Ho2SbTe (P-6m2)
functional: r2SCAN
cell volume per atom: 30 A^3/atom

Ba4Mo13N7O14 (Pmna)
functional: r2SCAN
theoretical density: 7.46 g/cm³
E_hull (compound itself excluded from the hull): 28 meV atom⁻¹
E_coh per atom: 5.81 eV/atom
DOS at EF: 0.36 per eV per atom

AgBr3Pb (R-3)
functional: r2SCAN+rVV10
bulk elastic modulus: 34 GPa

InLi5O4 (C2)
functional: r2SCAN
theoretical density: 3.63 g/cm³
E_coh per atom: 4.07 eV/atom

Cl2CoO2Sr2 (I4/mmm)
functional: r2SCAN
maximum local magnetic moment: 2.40 Bohr magnetons
μ_0M_s: 0.00 T
energy of the lowest non-ferromagnetic order relative to the ferromagnetic state: -115 meV per magnetic atom

scheelite-type BiF4Li
functional: r2SCAN
theoretical density: 6.22 g/cm³
E_hull (compound itself excluded from the hull): -1 meV atom⁻¹
E_coh per atom: 4.03 eV/atom

KNbS2 (P6_3/mmc)
functional: HSE06+D3
cell volume per atom: 19 A^3/atom
experiment: volume 19.65 Å³/atom (diffraction)

CdCu3O12Ti4 (Im-3)
functional: r2SCAN
theoretical density: 5.66 g/cm³
E_hull (compound itself excluded from the hull): 30 meV atom⁻¹
E_coh per atom: 5.61 eV/atom

Ba3Mg3Sb4 (I-43d)
functional: r2SCAN+rVV10
cell volume per atom: 32 A^3/atom

Br5ClRb2Sn (Cm)
functional: vdW-DF3-opt2
net spin moment: 0.0 μB per atom

Be2F5K (P31m)
functional: r2SCAN
theoretical density: 2.56 g/cm³
E_hull (compound itself excluded from the hull): 21 meV atom⁻¹
E_coh per atom: 5.01 eV/atom

CrO4V (Cmmm)
functional: r2SCAN
theoretical density: 4.82 g/cm³
E_hull (compound itself excluded from the hull): 69 meV atom⁻¹
E_coh per atom: 5.68 eV/atom
DOS at EF: 0.33 per eV per atom

BrCrO (Pmmn)
functional: PBE
maximum local magnetic moment: 2.37 Bohr magnetons
μ_0M_s: 0.00 T
energy of the lowest non-ferromagnetic order relative to the ferromagnetic state: -6 meV per magnetic atom

BLiO2 (Pna2_1)
functional: r2SCAN
bulk elastic modulus: 169 GPa

Cs3FeI2Se2 (Immm)
functional: r2SCAN+rVV10
calculated band gap Eg: 1.3 eV

CrGaO6W (P4_2nm)
functional: r2SCAN+U
calculated direct gap Eg^dir: 2.07 eV